Simulation summary

perovskite KMgF₃ / r2SCAN / volume 13 Å³/atom; vs observed: volume 12.67 Å³/atom (diffraction)
MgGeP₂ (P4̄m2, no. 115) / PBEsol / volume 22 Å³/atom
Zn₆MgS₆Se (R3m, no. 160) / HSE06 / volume 21 Å³/atom
MnGaGe (P4/nmm, no. 129), -2.4% biaxial strain in the (100) plane / PBEsol / volume 14 Å³/atom
KRb3Sr4Bi4 (I4mm) / Hartree-Fock+SOC / volume 53 Å³/atom
ordered In₀.₂Al₀.₈P (I4̄, no. 82) / PET-OMAD-S (machine-learned potential) / volume 21 Å³/atom
TaZrN (P4/nmm, no. 129) / optPBE-vdW / volume 15 Å³/atom
LiHfPtGa (F4̄3m, no. 216) / r2SCAN / volume 15 Å³/atom